Calculated properties

## Sr2In3Ga5 in P-4m2
DFT (r2SCAN) results
cell volume per atom: 24.1 Å³/atom

## SrLa3Rh8 in R3m, No. 160
DFT (r2SCAN) results
cell volume per atom: 18.7 Å³/atom

## Ba3Ca3Mn2N8 in P2_12_12_1, No. 19
DFT (r2SCAN) results
cell volume per atom: 16.6 Å³/atom

## ScMn4Al8 in I4/mmm, No. 139
DFT (r2SCAN) results
cell volume per atom: 15.0 Å³/atom
expt.: volume 14.99 Å³/atom (diffraction)